Formula & Space group & System & expt. & Theory & Cell volume per atom [Å^3/atom] \\
\hline
CaF2-type cobalt disilicide & - & (001) biaxial strain, ε = +1.6% & unstrained CoSi2 (Fm-3m): volume 12.87 Å³/atom (diffraction) & r2SCAN & 13 \\
cubic monostrontium ruthenate & - & - & SrRuO3 (Pnma): volume 12.08 Å³/atom (diffraction) & PBE & 12 \\
MnGe$_2$ & I4/mcm & - & - & PBEsol & 14 \\
Hg$_3$V$_5$O$_{14}$ & P31m & - & - & PBE+U & 16 \\